crystal & space group & case & method & remark & result & measured \\
\hline
cubic BaFeO3 & Pm-3m, No. 221 & (001)-plane biaxial strain: -2.25% & r2SCAN & - & net magnetic moment μ 0.8 Bohr magnetons per atom & unstrained BaFeO3 (cubic perovskite, Pm-3m): saturation moment per atom 0.7 μB (powder, in a saturating field, magnetisation) \\
tetragonal InAl2P3 & I-4m2, No. 119 & - & MS-B86bl & - & computed energy band gap 1.9 eV & - \\
orthorhombic Sn3CdO4 & Amm2, No. 38 & - & rVV10 & - & V/N 18 Å^3/atom & - \\
tetragonal Y2RhSi2 & P4/mbm, No. 127 & - & r2SCAN+rVV10 & - & enthalpy of formation -1.0 eV atom⁻¹ & - \\
trigonal InAl3As3Sb & P3m1, No. 156 & - & PET-OMat-S (machine-learned potential) & - & enthalpy of formation -0.3 eV atom⁻¹ & - \\
NaLiCu2Br4 & I222 & - & HSEsol & doubtful: it relaxed to a cell whose proportions differ from the given one's by over 8% & V/N 25 Å^3/atom & - \\
rhombohedral Ba2AuO2Br & R-3m, No. 166 & - & BLYP & - & CBM effective mass 0.75 mₑ & - \\
tetragonal LuGeS & P4/nmm, No. 129 & - & AM05+U & - & V/N 19 Å^3/atom & - \\
orthorhombic Cs2AuCl & Cmcm, No. 63 & - & PBEsol & without LO-TO splitting & highest Γ-point phonon frequency 131 1/cm & - \\
cubic RhAgCu2 & Fm-3m, No. 225 & - & rev-vdW-DF2 & - & computed energy band gap 0.0 eV & - \\
monoclinic Ba4Cu2AsP & P2/m, No. 10 & keeping the Ba4Au2AsP lattice & HISS & - & computed Eg (direct) 1.378 eV & - \\
CsH & P63/mmc & - & r2SCAN+D4 & - & computed energy band gap 2.5 eV & CsH (Fm-3m): band gap 4.4 eV (at zero pressure) \\
rhombohedral BaSrS2O8 & R-3, No. 148 & - & r2SCAN+D3(BJ) & without LO-TO splitting & highest Γ-point phonon frequency 1171 1/cm & - \\
w-BN & - & under +0.75% shear between [11-20] and [1-100] & HSE06+BSE & - & binding energy of the lowest Q = 0 exciton 0.579 eV; energy of the first bright exciton 9.408 eV; refractive index n at 589 nm with electron-hole interaction 2.198 & unstrained BN (hBN, P63/mmc): exciton binding energy 149 meV (single crystal, optical absorption and cathodoluminescence); unstrained BN (phase not stated): refractive index 2.117 (at 589 nm, 4-coordinate polymorph) \\
cubic IrCu7 & Fm-3m, No. 225 & - & PBEsol & - & density of electronic states g(E) within roughly 0.2 eV on either side of the Fermi level 0.472 states/eV per atom; modulus of rigidity (Hill average) 62.23 GPa; VRH-averaged elastic modulus E 168.6 GPa; second-order elastic constant C11 232.6 GPa; second-order elastic constant C12 172.9 GPa; second-order elastic constant C44 101.4 GPa & - \\
L12 Ni3Fe & Pm-3m, No. 221 & - & HISS & - & V/N 11 Å^3/atom & volume 11.14 Å³/atom (diffraction) \\
tetragonal AgGaSn2 & P4/mmm, No. 123 & - & HSE06 & - & V/N 23 Å^3/atom & - \\
Rb2SF4Br2 & I4/mmm & - & MS2 & doubtful: it includes the strain energy of another functional's geometry & enthalpy of formation -1.7 eV atom⁻¹ & - \\
tetragonal BaSr5Mg2Ag4 & I4/mmm, No. 139 & - & PBEsol & - & bulk modulus K 27 GPa & - \\
rhombohedral ZnB2GeO6 & R-3, No. 148 & - & SevenNet-0 (machine-learned potential) & - & lowest Γ-point phonon frequency excluding acoustic modes (imaginary reported as negative) 147.9 1/cm & - \\
trigonal Mg2Au3Sb & P-3m1, No. 164 & keeping the Mg2Ir3Sb lattice & r2SCAN & - & ρλ figure of merit for c-axis transport 11.12 10⁻¹⁶ Ω m² & - \\
orthorhombic ordered Ga0.2Al0.8N & Immm, No. 71 & uniaxial [010] strain of -3% & PBEsol & without LO-TO splitting & highest Γ-point phonon frequency 757 1/cm & - \\
monoclinic LuAlNb2O8 & Cm, No. 8 & - & SevenNet-l3i5 (machine-learned potential) & - & modulus of rigidity (Hill average) 45.46 GPa; VRH-averaged elastic modulus E 123.9 GPa; highest zone-center phonon frequency of the computed cell 892.1 1/cm; alloy formation enthalpy from the C2/m parent compounds AlNbO4 and LuNbO4 53.84 meV per atom; polycrystalline Poisson's ratio ν (Hill average) 0.362; longitudinal wave speed cL in a polycrystal 6.373 km s⁻¹ & - \\
NaN3 & C2/m & - & PBEsol & - & computed Eg (direct) 4.342 eV & - \\